Computed values

formula  space group  case  theory  remark  result  lab value
ScMnRh₂ intermetallic  P4/mmm  Ag on the Rh site, substitution level 1/16  DFT (r2SCAN)  -  lattice parameter a 4.392 Å; c-axis lattice parameter 3.182 Å; mean dopant-site bond length (CN = 8) 2.776 Å; ΔV_atom/V_atom 1.139 %  -
La₂Pt₃InGa₄ intermetallic  P4̄m2  -  DFT (r2SCAN)  -  lattice parameter a 4.348 Å; c-axis lattice parameter 10.74 Å  -
Pd₅CdP (palladium cadmium phosphide)  P4/mmm  -  DFT (r2SCAN)  -  lattice parameter a 3.939 Å; c-axis lattice parameter 6.985 Å  -
Zr₄FeCo intermetallic  I422  Mo on the Zr site, substitution level 1/16  DFT (r2SCAN)  -  lattice parameter a 6.233 Å; c-axis lattice parameter 5.609 Å; mean dopant-site bond length (CN = 4) 2.579 Å; ΔV_atom/V_atom -1.938 %  -
Ta₂VO₆ (tantalum vanadium oxide)  P4₂/mnm  -  hybrid DFT (HSE06)  not the ground state  lattice parameter a 4.777 Å; c-axis lattice parameter 9.136 Å  a = 4.667, c = 9.129 Å (diffraction)
WAs2  C2/m  Br substituting for As (6-fold site), 8.33% Br  DFT (r2SCAN)  -  lattice parameter a 9.318 Å; b 3.410 Å; c-axis lattice parameter 7.715 Å; mean dopant-site bond length (CN = 6) 2.845 Å; ΔV_atom/V_atom 3.762 %  -
Ti₄WGe₃ (titanium tungsten germanide)  I4/mcm  -  DFT (r2SCAN)  -  lattice parameter a 9.915 Å; c-axis lattice parameter 5.110 Å; ρ 7.844 g/cm³; average nearest-neighbor distance 2.611 Å; minimum atomic pair distance r_min 2.555 Å  -
W₃ReS₄Se₄  Pmm2  -  r²SCAN+rVV10  -  lattice parameter a 3.256 Å; b 12.72 Å; c-axis lattice parameter 5.617 Å  -